crystal  symmetry  case  method  result  observed
antiferrodistortive strontium titanate  -  -  DFT (r2SCAN)  average electronic dielectric constant 5.65  SrTiO3 (Pm-3m): electronic permittivity 5.8 (powder, infrared reflectivity fit)
chalcopyrite LiGaTe2  I-42d  holes  HSE06 + SOC  peak τ-scaled power factor σS²/τ at 300 K under the constraint abs(S) ≥ 100 μV K⁻¹ 4.9 ×10¹⁰ W/(m K² s)  -
Mg6HfS8  Fm-3m  at a temperature of 600 K  DFT (r2SCAN)  Λ_median of heat-carrying phonons 4.9 nm; median group velocity of heat-carrying phonons 2.7 km s⁻¹; median τph (heat carriers) 2.6 ps  -
Hg3CdSe4  Pmn21  -  r2SCAN+rVV10  Cd–Se nearest-neighbor distance 2.64 angstrom; Hg–Se nearest-neighbor distance 2.66 angstrom  -